DFT results

DFT-r2SCAN run on TiBr2, isolated sheet, uniaxially strained by +2.4% along a shortest lattice vector, transverse dimensions unchanged finished: ionization energy = 4.54 eV
DFT-PBEsol run on tetragonal Al2FeRu in P4/mmm, #123, P = 6 GPa (remark: doubtful) finished: magnetic moment = 0.20 μB per atom
DFT-PBE run on rhombohedral AlGaNP in R3m, #160 finished: volume = 15.9 Å³ per atom
DFT-PBE run on cubic IrFeVGe in F-43m, #216 (remark: not the ground state) finished: formation energy = -0.20 eV per atom
DFT-PBE run on tetragonal AuLi3F4 in I4/mmm, #139 finished: density of states within about 0.2 eV of the Fermi level = 0.092 states/eV per atom
SCAN run on monoclinic Re2NbHf in C2/m, #12 finished: density of states within about 0.2 eV of the Fermi level = 0.496 states/eV per atom, mean Fermi velocity = 6.447 10⁵ m/s
PBE+D3(BJ) run on Ga4TeSeS2 in P3m1 finished: hole mass (harmonic mean over directions) = 0.246 m_e, shear modulus (Hill average) = 20.63 GPa, Young's modulus (Hill average) = 50.96 GPa, elastic constant C11 = 93.53 GPa, elastic constant C12 = 25.53 GPa
PET-OMat-S (machine-learned potential) run on monoclinic Sn2NiCu5 in Pm, #6, +0.8% [001] uniaxial strain finished: energy relative to the unstrained cell = 0.297 meV/atom, uniaxial stress, positive in tension = 0.798 GPa
DFT-PBEsol run on rhombohedral CaBaF4 in R-3m, #166 finished: formation energy = -3.85 eV per atom
DFT (LDA) run on tetragonal Al10RuTi5 in P4mm, #99 finished: theoretical band gap = 0.00 eV
SevenNet-0 (machine-learned potential) run on PdAgCu2 in P4/mmm, -1.5% biaxial strain in the (001) plane finished: energy relative to the unstrained cell = 1.550 meV/atom, mean in-plane stress, positive in tension = -1.234 GPa
DFT-PBEsol run on Y2RuAlO6 in Fm-3m finished: density of states within about 0.2 eV of the Fermi level = 0.386 states/eV per atom, largest spin moment on one atom = 0.002 μB
WC run on Cs3Cl2Br in Immm finished: lowest optical phonon at the zone centre (negative if imaginary) = 41.00 cm⁻¹
DFT-r2SCAN run on tetragonal Ag2PbO2 in I41/amd, #141 finished: volume = 16.9 Å³ per atom; vs lab value: Ag2PbO2 (C2/c): volume 17.34 Å³/atom (diffraction)
DFT-PBE run on TiN finished: density = 5.366 g/cm³, mean distance to the nearest neighbour = 2.123 Å, lattice constant a = 4.247 Å, mean distance from the N site to its 6 nearest neighbours = 2.123 Å; vs lab value: density 5.4 g/cm³ (cubic, 293 K), a = 4.23 Å
DFT-PBEsol run on orthorhombic ZnMgO2 in Pmn21, #31, P = 5 GPa finished: lattice constant a = 3.238 Å, lattice constant b = 5.544 Å, lattice constant c = 5.103 Å, density = 4.412 g/cm³, mean distance to the nearest neighbour = 1.946 Å, shortest distance from Zn to its first shell of neighbours = 1.952 Å